DFT results

| Formula | Space group | System | Theory | Remark | Result | experimental value |
|---|---|---|---|---|---|---|
| AgLiTaNbO6 | R3 | +1% uniaxial strain along [0001] | DFT (PBEsol) | doubtful: it includes the strain energy of another functional's geometry | E_strained − E_unstrained 2.422 meV/atom | - |
| HfPtSi | F-43m | - | rVV10 | without LO-TO splitting | highest-frequency Γ mode without LO–TO splitting 244 cm-1 | - |
| zinc-blende SiGe | F-43m | - | DFT (PBE) | - | longitudinal wave velocity of the polycrystalline aggregate 6.244 km/s; transverse elastic wave velocity in the polycrystal 3.833 km/s; elastic Debye temperature θD 449.9 K | - |
| rhombohedral MoS₂ | - | biaxially strained by -1% in the (0001) plane | PBE+D2 | - | average ε∞ 12.92 | unstrained MoS2 (2H, P63/mmc): electronic permittivity 6.25 (along c, infrared reflectivity) |
| Nb-W-Mo compound NbW₃Mo₂ | Amm2 | +2.25% [010] uniaxial strain | PET-MAD-S 1.6 (machine-learned potential) | - | E_strained − E_unstrained 6.205 meV/atom; tension-positive uniaxial stress 5.532 GPa | - |
| Ge2Sb2Te5 | Cm | - | PET-OMAD-S (machine-learned potential) | - | average volume per atom 30 Å³/atom | - |
| 4H-SiC | P6₃mc | initial structure: P63mc, variant 2 | MEAM (force field) | - | average volume per atom 10 Å³/atom | SiC (R3m): volume 10.36 Å³/atom (diffraction) |
| tetragonal BiOCl | P4/nmm | -1% uniaxial strain along [001] | PBE+D3(BJ) | - | average volume per atom 19 Å³/atom | unstrained BiOCl (P4/nmm): volume 18.59 Å³/atom (diffraction) |
| Mn-Pd compound MnPd | C2/m | - | DFT (PBEsol) | - | unit-cell parameter a 4.584 Å; cell length b 2.903 Å; lattice parameter c 4.429 Å; calculated density 9.547 g/cm^3; mean nearest-neighbour distance 2.648 Å; conventional-cell β 107.7 degrees | - |
| HfTi₃O₈ (hafnium titanium oxide) | Immm | - | DFT (PBEsol) | - | orientationally averaged effective hole mass (harmonic average) 2.423 m₀ | - |
| TiWC (titanium tungsten carbide) | P3m1 | P = 5 GPa | DFT (PBEsol) | - | average DOS within approximately ±0.2 eV of the Fermi level 0.341 states/eV per atom; average vF 2.233 10⁵ m/s | - |
| Y₂HfGeO₇ | Cm | - | PET-MAD-S 1.6 (machine-learned potential) | - | average volume per atom 12 Å³/atom | - |
| W₄S₃Se₅ | Cm | - | GFN1-xTB (tight binding) | - | average volume per atom 18 Å³/atom | - |
| BiInGa₂O₆ (bismuth indium gallium oxide) | R3̄ | R3̄ configuration, 100% heteroatomic pairs | SevenNet-l3i5 (machine-learned potential) | - | bulk modulus B0 148 GPa | - |
| GeSi9 | Cm | +2% uniaxial strain along [010], other dimensions held | GFN1-xTB (tight binding) | - | conduction-band effective mass 0.37 m₀ | - |
| HfGe₂TiO₈ | C2/m | - | SevenNet-l3i5 (machine-learned potential) | - | average volume per atom 11 Å³/atom | - |
| MgZnO₂ (magnesium zinc oxide) | R3m | (0001)-plane biaxial strain: +2.4%, cell clamped out of plane | TPSS | - | calculated E_gap 1.6 eV | Mg0.5Zn0.5O (alloy): band gap 4.5 eV (film) |
| Ca-Ta-Pb compound CaTa₂Pb₂ | P4/nmm | - | LAK | - | average DOS within approximately ±0.2 eV of the Fermi level 1.200 states/eV per atom | - |
| TiN (titanium nitride) | P6₃/mmc | using the MoN cell parameters | DFT (PBE) | - | magnetic moment 0.1 μB/atom | - |
| TlIn₃N₄ (thallium indium nitride) | P3m1 | - | GFN1-xTB (tight binding) | - | bulk modulus B0 72 GPa | - |
| Zr-Ti-Cu compound ZrTiCu₂ | P4mm | biaxially strained by -0.5% in the (001) plane | DFT (PBEsol) | - | unit-cell parameter a 4.367 Å; lattice parameter c 9.691 Å; calculated density 7.174 g/cm^3; mean nearest-neighbour distance 2.663 Å; shortest Cu–X distance (X in the first shell) 2.577 Å; longest Cu bond length in the first coordination shell 3.286 Å | - |
| MgAgB₂ (magnesium silver boride) | P6̄m2 | P = 6 GPa | DFT (PBE) | - | unit-cell parameter a 4.195 Å; lattice parameter c 3.200 Å; calculated density 5.237 g/cm^3; mean nearest-neighbour distance 2.011 Å | - |
| PbHfO₃ (lead hafnium oxide) | Cm | - | DFT (PBE) | - | orientationally averaged effective hole mass (harmonic average) 0.859 m₀ | - |
| TiSiO4 | Cmmm | - | rigid-ion Morse (force field) | - | minimum optical phonon frequency ω_min at the Γ point (imaginary modes negative) 38.53 cm-1 | - |
| W₃GeSi₅ | Cm | - | r2SCAN+rVV10 | - | calculated E_gap 0.0 eV | - |
| GaAl5N3P3 | P3m1 | - | DFT (PBEsol) | - | formation energy from the elements -0.7 eV per atom | - |
| Nb₂O₅ (niobium oxide) | Cmmm | +1% [001] uniaxial strain | r2SCAN meta-GGA | - | orientationally averaged effective hole mass (harmonic average) 2.068 m₀; E_strained − E_unstrained 2.761 meV/atom; tension-positive uniaxial stress 6.366 GPa | - |
| NbWMo₂S₈ (niobium tungsten molybdenum sulfide) | Cm | - | PBE+D3(BJ) | - | unit-cell parameter a 24.51 Å; cell length b 3.193 Å; lattice parameter c 5.535 Å; calculated density 5.707 g/cm^3; mean nearest-neighbour distance 2.409 Å; conventional-cell β 103.0 degrees | - |
| GeSi₃O₈ | Cmmm | biaxially strained by +1.6% in the (001) plane | DFT (PBEsol) | - | orientationally averaged effective hole mass (harmonic average) 1.305 m₀; E_strained − E_unstrained 5.505 meV/atom; mean biaxial stress (tension positive) 6.918 GPa | - |
| NiAs-type BaO | - | biaxially strained by +1% in the (0001) plane | r2SCAN meta-GGA | - | calculated minimum direct band gap 2.911 eV | unstrained BaO (NaCl type, Fm-3m): smallest direct gap 3.98 eV (single crystal, 2 K, direct gap at X point) |
| CaRuO3 | I4/mcm | - | DFT-LDA | doubtful: it includes the strain energy of another functional's geometry | formation energy from the elements -2.1 eV per atom | - |
| VZrS₂Se₂ | - | ultrathin sheet | DFT (PBEsol) | doubtful | workfunction 5.4 eV | - |